## ordered CdS0.2Se0.2Te0.6 (R3m), +1.6% [0001] uniaxial strain
optB88-vdW results
calculated band gap: 0.00 eV

## vanadium disulfide (VS2) (P63mc)
PBEsol+DMFT results
largest lasting moment of a d shell in the paramagnet: 0.460 μB
largest instantaneous moment of a d shell: 1.835 μB
mass enhancement of the quasiparticles: 1.496

## AgAl5 (P4/mmm)
SCAN+rVV10 results
density of states within about 0.2 eV of the Fermi level: 0.352 states/eV per atom

## MgZnSe2 (R3m), +3% biaxial strain in the (0001) plane, other dimensions held
PBEsol results
calculated band gap: 1.28 eV

## Pt5In (P-62m), (0001)-plane biaxial strain: -0.8%
r2SCAN+SOC results
density of states within about 0.2 eV of the Fermi level: 0.870 states/eV per atom
energy relative to the unstrained cell: 1.891 meV/atom
mean in-plane stress, positive in tension: -2.436 GPa

## ScGa2AlO6 (C2/m)
r2SCAN results
hole mass (harmonic mean over directions): 1.196 m_e

## body-centered cubic tungsten, +1.5% [110] uniaxial strain
GFN1-xTB (tight binding) results
volume: 17.2 Å³ per atom
lab value: unstrained W (Im-3m): volume = 15.85 Å³/atom (298 K, diffraction)

## ScAl4Sb2P3 (P1)
evGW0@r2SCAN results
calculated band gap: 1.94 eV

## NbMo4Si (Amm2)
r2SCAN results
lattice constant a: 3.238 Å
lattice constant b: 4.332 Å
lattice constant c: 13.18 Å
density: 9.068 g/cm³
mean distance to the nearest neighbour: 2.687 Å
shortest distance from Si to its first shell of neighbours: 2.703 Å

## MgRuPdIn (F-43m), (111)-plane biaxial strain: -2.4%
PET-OMAD-S (machine-learned potential) results
energy relative to the unstrained cell: 17.26 meV/atom
mean in-plane stress, positive in tension: -7.496 GPa

## Zr2NbC2N (P-3m1)
PET-OMAD-S (machine-learned potential) results
volume: 11.8 Å³ per atom

## CuSn2Sb (R3m)
r2SCAN results
remark: doubtful
mean Fermi velocity: 8.941 10⁵ m/s

## MgAl2Se4 (I-42m), (001)-plane biaxial strain: -1.5%
r2SCAN+D3(BJ) results
static dielectric constant: 7.4

## RbAgAlF6 (C2)
PET-MAD-S 1.6 (machine-learned potential) results
remark: without LO-TO splitting
highest zone-center phonon frequency: 610 cm⁻¹

## Zn3ScS4 (Cmmm), using the Mg3ScS4 cell parameters
PBEsol results
resistivity at 300 K: 44.0 μΩ cm

## LaPbSbO6 (P312)
DD-r2SCANH results
calculated band gap: 4.70 eV

## D019 WCo3 (P63/mmc), +3% biaxial strain in the (10-10) plane
r2SCAN results
calculated band gap: 0.00 eV

## Zr3SSeTe4 (P3m1), (0001)-plane biaxial strain: +1%
EV93 results
density of states within about 0.2 eV of the Fermi level: 0.160 states/eV per atom

## In7NP6 (I-4m2)
HSE06 results
calculated smallest direct gap: 0.909 eV

## Ta3CrMo2Co3Pt3 (P-1)
HSE06 results
remark: doubtful: it relaxed to a cell whose proportions differ from the given one's by over 8%
net magnetic moment: 0.61 μB per atom

## AgSn2Te3 (Immm), +1% uniaxial strain along [010]
r2SCAN results
remark: without LO-TO splitting
highest zone-center phonon frequency: 119 cm⁻¹

## BaTiO3 (R-3)
PET-OMat-S (machine-learned potential) results
volume: 14.9 Å³ per atom
lab value: BaTiO3 (R3m): volume = 12.85 Å³/atom (diffraction)

## YInGe2O7 (C2)
HISS results
calculated band gap: 5.79 eV

## AgPtCuAl (Pmmm)
HSE06 results
density of states within about 0.4 eV of the Fermi level: 0.295 states/eV per atom
highest zone-centre vibration of the computed cell: 249.7 cm⁻¹